{"formula": "CaZnNF", "sg": "P4/nmm", "xc": "HSE06", "volume [A^3/atom]": 12.9}
{"formula": "K-Ba-Mg-Pt compound K3BaMgPt", "sg": "P4/nmm", "xc": "r2SCAN", "volume [A^3/atom]": 51.0}
{"formula": "LiFeSe2 (lithium iron selenide)", "sg": "I-42d", "xc": "HSE06", "calculated minimum direct band gap [eV]": 2.32}
{"formula": "half-Heusler TiRuSb", "sg": "F-43m", "xc": "r2SCAN+rVV10", "formation energy per atom [eV/atom]": -0.53}
{"formula": "Zn2B2O5", "sg": "P-1", "xc": "r2SCAN", "magnetization M [μB per atom]": 0.00}
{"formula": "DyThN2 (dysprosium thorium nitride)", "sg": "R-3m", "xc": "PBEsol, at 300 K with vibrations", "vibrationally corrected PBEsol equilibrium volume at 300 K [A^3/atom]": 15.74}
{"formula": "Mg2HgTe3 (magnesium mercury telluride)", "sg": "P3m1", "xc": "r2SCAN+rVV10", "volume [A^3/atom]": 33.8}
{"formula": "Ba3SnS4", "sg": "R3m", "xc": "a fit to the RPA's screening (on r2SCAN's bands)", "inverse screening length [Å⁻¹]": 1.20}
{"formula": "Li4CdP2 (lithium cadmium phosphide)", "sg": "Pmm2", "xc": "G0W0 with spin-orbit coupling", "calculated bandgap energy [eV]": 2.21}
{"formula": "MgPdSn", "sg": "P63mc", "xc": "r2SCAN", "magnetization M [μB per atom]": 0.00}
{"formula": "NbSe2", "sg": "C2/m", "xc": "r2SCAN, for the best-conducting or the mean polarisation", "first plasmon energy Ep (best-conducting or mean polarisation) [eV]": 20.77}
{"formula": "CsAu2PS4", "sg": "I222", "xc": "DD-r2SCANH with spin-orbit coupling", "DD-r2SCANH minimum direct gap minus fundamental gap [eV]": 0.08}
{"formula": "HBO2", "sg": "R3", "xc": "DD-RSH-CAM", "calculated excess of the smallest direct bandgap over the fundamental bandgap at the DD-RSH-CAM level [eV]": 0.25}
{"formula": "Tl2TeO6", "sg": "P321", "xc": "r2SCAN+rVV10", "magnetization M [μB per atom]": 0.00}
{"formula": "Li2AgBiSe3 (lithium silver bismuth selenide)", "sg": "Cc", "xc": "r2SCAN+rVV10", "volumetric mass density [g/cc]": 5.83, "formation energy with respect to competing phases [meV atom⁻¹]": 66, "cohesive energy (E_coh) [eV/atom]": 3.18}
{"formula": "Mn2Ga2S5 (manganese gallium sulfide)", "sg": "P-3m1", "xc": "r2SCAN", "calculated bandgap energy [eV]": 0.77, "expt.": "band gap 1.58 eV (powder, diffuse reflectance)"}